DFT results

1. triclinic ZnMgCuTe3 in P-1, #2, (010) face: r²SCAN+rVV10 work function Φ 5.65 eV
2. tetragonal Pt5TiSi in P4/mmm, #123, (113) face: LDA work function Φ 5.47 eV
3. rhombohedral Ru2Mo2Ti2Sc in R-3m, #166, (10-17) face: r2SCAN work function Φ 4.42 eV
4. tetragonal Zr2N in P42/mnm, #136, (110) face: r2SCAN work function Φ 3.32 eV
5. monoclinic Nb3Ta2C4 in C2/m, #12, (001) face: r2SCAN work function Φ 3.63 eV
6. triclinic Cu2Te2Se in P-1, #2, (1-11) face: r2SCAN work function Φ 4.87 eV
7. hexagonal W2Nb3Si3C in P63/mcm, #193, (11-20) face: r²SCAN+rVV10 work function Φ 4.56 eV
8. monoclinic Ni8Y3Ge8 in C2/m, #12, (001) face, spin-paired calculation: r2SCAN work function Φ 4.69 eV
9. half-Heusler SnCoTa, (110) face, spin-paired calculation: PBEsol work function Φ 4.57 eV
10. full-Heusler AlFeCo2, (210) face: r2SCAN work function Φ 4.31 eV
11. orthorhombic Nb2N3 in Pnma, #62, (101) face: r2SCAN work function Φ 5.13 eV
12. rhombohedral GaCo3Sc2 in R-3m, #166, (02-21) face: r2SCAN work function Φ 3.83 eV
13. La3GeTe2 in I4/mmm, (001) surface: r²SCAN+rVV10 work function Φ 3.15 eV
14. trigonal CuPt2 in P-3m1, #164, (0001) face: r²SCAN+rVV10 work function Φ 5.73 eV
15. orthorhombic AlGaMo in Cmcm, #63, (111) face: r2SCAN work function Φ 4.48 eV
16. Y2C electride in R-3m, (0001) surface: r²SCAN+rVV10 work function Φ 3.63 eV; vs measured: Y2C (R-3m): work function = 2.9 eV (polycrystal, photoelectron spectroscopy)
17. orthorhombic GaHf4C2 in Cmcm, #63, (023) face: r2SCAN work function Φ 3.65 eV
18. WSi in P4/nmm, (101) surface: r2SCAN work function Φ 4.83 eV
19. hexagonal Tl2Pt in P63/mmc, #194, (11-22) face: r2SCAN work function Φ 3.55 eV
20. Li2CuGa4 in P4/mmm, (111) surface: r2SCAN work function Φ 3.69 eV
21. Sc3Ag2Zn2 in Immm, (103) surface: r2SCAN work function Φ 3.25 eV
22. hexagonal CuS, (11-20) face: r2SCAN work function Φ 5.47 eV
23. La2Tm3Ru2 in C2/c, (10-1) surface: PBEsol work function Φ 2.80 eV
24. ZrAl2Ge in Pmma, (111) surface: r2SCAN work function Φ 4.07 eV
25. monoclinic GaCuBa in C2/m, #12, (110) face: r2SCAN work function Φ 2.11 eV
26. orthorhombic IrRu2W in Ama2, #40, (100) face: r2SCAN work function Φ 4.91 eV
27. cubic Os4Mn3Si in Im-3m, #229, (211) face: r2SCAN work function Φ 4.51 eV
28. orthorhombic ThSi in Cmcm, #63, (001) face: r²SCAN+rVV10 work function Φ 2.96 eV
29. CuSiB6 in Cmce, (010) surface: r2SCAN work function Φ 5.22 eV
30. orthorhombic ZnHf in Cmcm, #63, (010) face: PBEsol work function Φ 4.50 eV
31. Mg5Ag9 in Pmma, (011) surface: r2SCAN work function Φ 3.95 eV
32. rhombohedral V2O3, (10-14) face: r2SCAN work function Φ 4.36 eV; vs measured: V2O3 (R-3c): work function = 4.9 eV (average for clean surface)